DFT results

When rhombohedral ordered Sc0.5Al0.5N [R-3m, no. 166] is calculated with PBEsol on HSE06 bands+SOC, the one-third of the trace of the electron mobility tensor at 300 K is 529.1 cm2/V·s, the 300 K electron mobility parallel to the basal plane is 519.5 cm2/V·s, the electron mobility parallel to c at 300 K is 548.3 cm2/V·s, the 300 K hole mobility μ_p, avg. over crystal directions is 353.3 cm2/V·s, the basal-plane μ_p at 300 K is 197.7 cm2/V·s and the μ_h (∥ c, 300 K) is 664.4 cm2/V·s.
When In4P3Sb [I-42m] is calculated with PBEsol on HSE06 bands+SOC, the one-third of the trace of the electron mobility tensor at 300 K is 6760 cm2/V·s, the 300 K electron mobility parallel to the basal plane is 6625 cm2/V·s, the electron mobility parallel to c at 300 K is 7029 cm2/V·s, the 300 K hole mobility μ_p, avg. over crystal directions is 233.1 cm2/V·s, the basal-plane μ_p at 300 K is 235.1 cm2/V·s and the μ_h (∥ c, 300 K) is 229.1 cm2/V·s.
We ran PBEsol on HSE06 bands+SOC on rhombohedral ordered CdS0.5Se0.5 [R3m, no. 160] (+3% (0001) biaxial strain) (remark: doubtful) and found that its one-third of the trace of the electron mobility tensor at 300 K is 499.9 cm2/V·s, its average electron mobility μ_e parallel to the strain plane at 300 K is 510.0 cm2/V·s, its out-of-plane component of the electron mobility μ_n under in-plane strain (300 K) is 479.8 cm2/V·s, its 300 K hole mobility μ_p, avg. over crystal directions is 32.48 cm2/V·s, its mean in-plane hole mobility at 300 K (plane of strain) is 27.64 cm2/V·s and its hole mobility perpendicular to the strained plane at 300 K is 42.15 cm2/V·s.
When tetragonal Ag2 Ca1 S4 Sn1 [I-42m, no. 121] is calculated with PBEsol on HSE06 bands+SOC (remark: doubtful), the one-third of the trace of the electron mobility tensor at 300 K is 179.6 cm2/V·s, the 300 K electron mobility parallel to the basal plane is 179.8 cm2/V·s, the electron mobility parallel to c at 300 K is 179.2 cm2/V·s, the 300 K hole mobility μ_p, avg. over crystal directions is 12.88 cm2/V·s, the basal-plane μ_p at 300 K is 13.66 cm2/V·s and the μ_h (∥ c, 300 K) is 11.32 cm2/V·s.
When Li2MgCdN2 [R3m] is calculated with PBEsol on HSE06 bands+SOC, the one-third of the trace of the electron mobility tensor at 300 K is 728.2 cm2/V·s, the 300 K electron mobility parallel to the basal plane is 707.5 cm2/V·s, the electron mobility parallel to c at 300 K is 769.5 cm2/V·s, the 300 K hole mobility μ_p, avg. over crystal directions is 30.00 cm2/V·s, the basal-plane μ_p at 300 K is 40.59 cm2/V·s and the μ_h (∥ c, 300 K) is 8.837 cm2/V·s.
When tetragonal B3 N2 P1 [I-4m2, no. 119] is calculated with PBEsol on HSE06 bands+SOC, the one-third of the trace of the electron mobility tensor at 300 K is 485.9 cm2/V·s, the 300 K electron mobility parallel to the basal plane is 447.1 cm2/V·s, the electron mobility parallel to c at 300 K is 563.6 cm2/V·s, the electron mobility along the stress direction at 300 K is 447.1 cm2/V·s, the mean electron mobility transverse to the applied stress at 300 K is 505.3 cm2/V·s and the 300 K hole mobility μ_p, avg. over crystal directions is 171.7 cm2/V·s.
When tetragonal Be1 S1 [P42/mnm, no. 136] is calculated with PBEsol on HSE06 bands+SOC, the one-third of the trace of the electron mobility tensor at 300 K is 400.2 cm2/V·s, the 300 K electron mobility parallel to the basal plane is 422.4 cm2/V·s, the electron mobility parallel to c at 300 K is 355.6 cm2/V·s, the electron mobility along the stress direction at 300 K is 355.6 cm2/V·s, the mean electron mobility transverse to the applied stress at 300 K is 422.4 cm2/V·s and the 300 K hole mobility μ_p, avg. over crystal directions is 109.9 cm2/V·s.
We ran PBEsol on HSE06 bands+SOC on orthorhombic Ca1 Se1 Sn1 Te1 [Pmm2, no. 25] and found that its one-third of the trace of the electron mobility tensor at 300 K is 225.9 cm2/V·s and its 300 K hole mobility μ_p, avg. over crystal directions is 614.0 cm2/V·s.
We ran PBEsol on HSE06 bands+SOC on 4H-SnS2 [P63mc, no. 186] and found that its one-third of the trace of the electron mobility tensor at 300 K is 90.40 cm2/V·s, its 300 K electron mobility parallel to the basal plane is 98.55 cm2/V·s and its electron mobility parallel to c at 300 K is 74.10 cm2/V·s. Experiment gives SnS2 (P-3m1) an electron mobility of 51.5 cm²/(V s) (295 K, Hall mobility, highest value in a review's table) and an electron mobility of 50 cm²/(V s) (single crystal).
When CaC2-III is calculated with PBEsol on HSE06 bands+SOC, the one-third of the trace of the electron mobility tensor at 300 K is 48.48 cm2/V·s.
We ran PBEsol on HSE06 bands+SOC on GaS [R-3m] (+2.25% shear strain between [1-100] and [0001]) and found that its one-third of the trace of the electron mobility tensor at 300 K is 77.45 cm2/V·s and its 300 K hole mobility μ_p, avg. over crystal directions is 67.96 cm2/V·s. In the lab, GaS (P63/mmc) shows a hole mobility of 5 cm²/(V s) (single crystal, 298 K, Hall mobility, p-type, under illumination, photo-Hall effect). In the lab, unstrained GaS (P63/mmc) shows an electron mobility of 12 cm²/(V s) (Hall mobility).
We ran PBEsol on HSE06 bands+SOC on rhombohedral ordered In0.5Ga0.5N [R3m, no. 160] (-1% (0001) biaxial strain) and found that its one-third of the trace of the electron mobility tensor at 300 K is 2961 cm2/V·s, its average electron mobility μ_e parallel to the strain plane at 300 K is 2864 cm2/V·s, its out-of-plane component of the electron mobility μ_n under in-plane strain (300 K) is 3156 cm2/V·s, its 300 K hole mobility μ_p, avg. over crystal directions is 91.25 cm2/V·s, its mean in-plane hole mobility at 300 K (plane of strain) is 119.2 cm2/V·s and its hole mobility perpendicular to the strained plane at 300 K is 35.38 cm2/V·s.
We ran PBEsol on HSE06 bands+SOC on rhombohedral S1 Te1 W1 [R3m, no. 160] (-1% (0001) biaxial strain) and found that its one-third of the trace of the electron mobility tensor at 300 K is 355.9 cm2/V·s, its average electron mobility μ_e parallel to the strain plane at 300 K is 380.5 cm2/V·s, its out-of-plane component of the electron mobility μ_n under in-plane strain (300 K) is 306.9 cm2/V·s, its 300 K hole mobility μ_p, avg. over crystal directions is 148.5 cm2/V·s, its mean in-plane hole mobility at 300 K (plane of strain) is 177.6 cm2/V·s and its hole mobility perpendicular to the strained plane at 300 K is 90.23 cm2/V·s.
When tetragonal Al2 Ga1 N3 [I4/mmm, no. 139] (+1.6% (001) biaxial strain) is calculated with PBEsol on HSE06 bands+SOC, the one-third of the trace of the electron mobility tensor at 300 K is 508.2 cm2/V·s, the average electron mobility μ_e parallel to the strain plane at 300 K is 596.0 cm2/V·s, the out-of-plane component of the electron mobility μ_n under in-plane strain (300 K) is 332.6 cm2/V·s, the 300 K hole mobility μ_p, avg. over crystal directions is 129.6 cm2/V·s, the mean in-plane hole mobility at 300 K (plane of strain) is 116.9 cm2/V·s and the hole mobility perpendicular to the strained plane at 300 K is 155.1 cm2/V·s.
We ran PBEsol on HSE06 bands+SOC on N [Immm] (at 4.5 GPa) and found that its one-third of the trace of the electron mobility tensor at 300 K is 60.16 cm2/V·s.
When Sc3InN4 [Pm-3m] (-3% uniaxial strain along [111]) is calculated with PBEsol on HSE06 bands+SOC, the one-third of the trace of the electron mobility tensor at 300 K is 372.0 cm2/V·s, the electron mobility along the stress direction at 300 K is 378.9 cm2/V·s, the mean electron mobility transverse to the applied stress at 300 K is 368.6 cm2/V·s, the 300 K hole mobility μ_p, avg. over crystal directions is 235.1 cm2/V·s, the 300 K mobility of holes in the loading direction is 223.9 cm2/V·s and the μ_p (⊥ stress, avg., 300 K) is 240.7 cm2/V·s.
When orthorhombic In1 N4 Sc2 Y1 [Cmmm, no. 65] (-0.5% (001) biaxial strain) is calculated with PBEsol on HSE06 bands+SOC, the one-third of the trace of the electron mobility tensor at 300 K is 229.9 cm2/V·s, the average electron mobility μ_e parallel to the strain plane at 300 K is 189.5 cm2/V·s and the out-of-plane component of the electron mobility μ_n under in-plane strain (300 K) is 310.6 cm2/V·s.
We ran PBEsol on HSE06 bands+SOC on monoclinic Al3 In1 N3 P1 [Pm, no. 6] (-0.75% (001) biaxial strain) and found that its one-third of the trace of the electron mobility tensor at 300 K is 689.8 cm2/V·s, its average electron mobility μ_e parallel to the strain plane at 300 K is 694.0 cm2/V·s, its out-of-plane component of the electron mobility μ_n under in-plane strain (300 K) is 681.3 cm2/V·s, its 300 K hole mobility μ_p, avg. over crystal directions is 78.39 cm2/V·s, its mean in-plane hole mobility at 300 K (plane of strain) is 111.0 cm2/V·s and its hole mobility perpendicular to the strained plane at 300 K is 13.09 cm2/V·s.
When trigonal Al1 As1 In2 P2 [P3m1, no. 156] is calculated with PBEsol on HSE06 bands+SOC, the one-third of the trace of the electron mobility tensor at 300 K is 3111 cm2/V·s, the 300 K electron mobility parallel to the basal plane is 3187 cm2/V·s, the electron mobility parallel to c at 300 K is 2958 cm2/V·s, the average electron mobility μ_e parallel to the strain plane at 300 K is 3187 cm2/V·s, the out-of-plane component of the electron mobility μ_n under in-plane strain (300 K) is 2958 cm2/V·s and the 300 K hole mobility μ_p, avg. over crystal directions is 185.7 cm2/V·s.
When NaCl-type MgSe is calculated with PBEsol on HSE06 bands+SOC, the one-third of the trace of the electron mobility tensor at 300 K is 140.1 cm2/V·s, the electron mobility along the stress direction at 300 K is 140.1 cm2/V·s, the mean electron mobility transverse to the applied stress at 300 K is 140.1 cm2/V·s, the 300 K hole mobility μ_p, avg. over crystal directions is 22.73 cm2/V·s, the 300 K mobility of holes in the loading direction is 22.73 cm2/V·s and the μ_p (⊥ stress, avg., 300 K) is 22.73 cm2/V·s.
We ran PBEsol on HSE06 bands+SOC on tetragonal B1 Ga2 P3 [I-4m2, no. 119] and found that its one-third of the trace of the electron mobility tensor at 300 K is 227.5 cm2/V·s, its 300 K electron mobility parallel to the basal plane is 339.1 cm2/V·s, its electron mobility parallel to c at 300 K is 4.336 cm2/V·s, its 300 K hole mobility μ_p, avg. over crystal directions is 616.8 cm2/V·s, its basal-plane μ_p at 300 K is 605.6 cm2/V·s and its μ_h (∥ c, 300 K) is 639.1 cm2/V·s.
We ran PBEsol on HSE06 bands+SOC on rhombohedral Cs1 Sc1 Se2 [R3m, no. 160] and found that its one-third of the trace of the electron mobility tensor at 300 K is 28.57 cm2/V·s, its 300 K electron mobility parallel to the basal plane is 33.38 cm2/V·s, its electron mobility parallel to c at 300 K is 18.97 cm2/V·s, its 300 K hole mobility μ_p, avg. over crystal directions is 23.48 cm2/V·s, its basal-plane μ_p at 300 K is 35.16 cm2/V·s and its μ_h (∥ c, 300 K) is 0.101 cm2/V·s.
We ran PBEsol on HSE06 bands+SOC on tetragonal Al3 P2 Sb1 [I-4m2, no. 119] (+1% (001) biaxial strain) and found that its one-third of the trace of the electron mobility tensor at 300 K is 464.7 cm2/V·s, its average electron mobility μ_e parallel to the strain plane at 300 K is 624.1 cm2/V·s, its out-of-plane component of the electron mobility μ_n under in-plane strain (300 K) is 145.8 cm2/V·s, its 300 K hole mobility μ_p, avg. over crystal directions is 503.4 cm2/V·s, its mean in-plane hole mobility at 300 K (plane of strain) is 621.5 cm2/V·s and its hole mobility perpendicular to the strained plane at 300 K is 267.1 cm2/V·s.
We ran PBEsol on HSE06 bands+SOC on zinc-blende GaN and found that its one-third of the trace of the electron mobility tensor at 300 K is 2089 cm2/V·s, its average electron mobility μ_e parallel to the strain plane at 300 K is 2089 cm2/V·s, its out-of-plane component of the electron mobility μ_n under in-plane strain (300 K) is 2089 cm2/V·s, its 300 K hole mobility μ_p, avg. over crystal directions is 93.95 cm2/V·s, its mean in-plane hole mobility at 300 K (plane of strain) is 93.95 cm2/V·s and its hole mobility perpendicular to the strained plane at 300 K is 93.95 cm2/V·s. As measured, it has an electron mobility of 760 cm²/(V s) (β, 300 K) and a hole mobility of 350 cm²/(V s) (zincblende).